pyrochlore Sc2Si2O7 (Fd-3m) / LAK / median of the optical transition energies: 10.27 eV
Al3PtTaTi (P63mc) / BLYP / atomic volume: 16.2 Å^3/atom
PdSr2 (Pnma) / r2SCAN+SOC (remark: doubtful: it includes the strain energy of another functional's geometry) / formation enthalpy: -0.41 eV per atom
UIn3 (Pm-3m), Al substituting for In, 1 in 24 / DFT-PBEsol (remark: doubtful: the result may have an error that comes from the set-up or the analysis) / maximum spin magnetic moment on a single atom: 2.398 μ_B
Mg2Pb2S5Sn (C2/m) / hybrid DFT (HSE06) / theoretical largest E_g near the Fermi energy: 0.421 eV / theoretical HOMO-LUMO gap: 0.421 eV
CaCo2SiP (I4mm) / DFT (r2SCAN) / average DOS within approximately ±0.4 eV of the Fermi level: 0.559 states/eV per atom
AlKS2 (C2/c), neutral vacant K site, 32-atom supercell, referenced to the pure elements / DFT (r2SCAN) / energy of formation: 4.11 eV
HfO7Si2Sn (C2) / optB86b-vdW / theoretical largest E_g near the Fermi energy: 3.128 eV / theoretical HOMO-LUMO gap: 3.128 eV
CoV10 (C2/m), (100) slab, film thickness 10.4 Å / r2SCAN+rVV10 / WF: 3.72 eV
In2S (P31m), (10-10) slab, film thickness 5.7 Å / hybrid DFT (HSE06) (remark: doubtful: it includes the strain energy of another functional's geometry) / surface energy: 0.20 J/m2
AsO6PbPt (P312) / DFT-PBEsol / average DOS within approximately ±0.4 eV of the Fermi level: 0.396 states/eV per atom
Ag2Al4Cu (Imm2), neutral vacant Ag site (next to 2 Ag, 9 Al and 1 Cu), 35-atom supercell, referenced to the pure elements / DFT-PBEsol / energy of formation: 0.69 eV
Rh6Zn5B (Immm), (001) surface, 18.4 Å film / r2SCAN+SOC / surface energy: 1.73 J/m2
MoTa2 (P-3m1), neutral Ta antisite on the Mo site, periodic cell with 36 atoms / hybrid DFT (HSE06) / average DOS within approximately ±0.4 eV of the Fermi level: 0.816 states/eV per atom
ZnO2 (Pa-3) / DFT (r2SCAN) / theoretical largest E_g near the Fermi energy: 2.915 eV / theoretical HOMO-LUMO gap: 2.915 eV; vs expt.: ZnO2 (Pa-3): band gap 4.6 eV (nanostructure, optical absorption)
Ca2GaPd2 (C2/c), (010) slab, film thickness 8.5 Å / DFT-PBEsol / average DOS within approximately ±0.2 eV of the Fermi level: 0.526 states/eV per atom